Simulation summary

Formula; Symmetry; Case; Theory; Result; experimental value
CaHfO3; R-3; -; HLE17; calculated direct gap Eg,dir 5.702 eV; -
hexagonal boron nitride; P-6m2, No. 187; +3% [1-100] uniaxial strain, lateral dimensions fixed; HSE06; calculated direct gap Eg,dir 5.696 eV; BN (hexagonal (h-BN), P63/mmc): smallest direct gap = 6.45 eV (film, doped, 300 K, photocurrent excitation spectroscopy)
Cs2KHTe2O8; C2/m; -; r2SCAN; calculated direct gap Eg,dir 3.498 eV; -
trigonal SSe7Sn3Ti; P3m1, No. 156; +1.5% isotropic strain within the (0001) plane; PBEsol0; calculated direct gap Eg,dir 1.641 eV; -
trigonal As2Ge2Te5; P-3m1, No. 164; -; HSE06; calculated direct gap Eg,dir 0.632 eV; -
LuSiO; R-3m; +2.25% shear strain between [11-20] and [1-100]; HSE06; "calculated direct gap Eg,dir 1.654 eV; reciprocal of the direction-averaged inverse hole effective mass 0.617 mₑ; energy difference ΔE with respect to the unstrained lattice 1.821 meV/atom; shear stress 1.586 GPa"; -
KTlAu2I4; I222; -3.6% biaxial strain in the (010) plane; r2SCAN; calculated direct gap Eg,dir 2.896 eV; -
orthorhombic Cd2Hg2MgTe5; Imm2, No. 44; +4.5% isotropic strain within the (001) plane; HSE06; "calculated direct gap Eg,dir 0.768 eV; energy difference ΔE with respect to the unstrained lattice 16.56 meV/atom; average of the two in-plane principal stresses (tension taken as positive) 1.673 GPa"; -
C6H16Al2Cl4N2; P-1; at 1 GPa; HSE06+D3(BJ); "calculated direct gap Eg,dir 7.290 eV; reciprocal of the direction-averaged inverse hole effective mass 2.489 mₑ"; -
monoclinic CBr4; C2/c; -; rev-vdW-DF2; calculated direct gap Eg,dir 2.709 eV; -
double perovskite Ba2O6UZn; -; -; DSH; calculated direct gap Eg,dir 4.906 eV; -
C11H24Cl6Ga2Te2; P-1; -; r²SCAN0; calculated direct gap Eg,dir 6.028 eV; -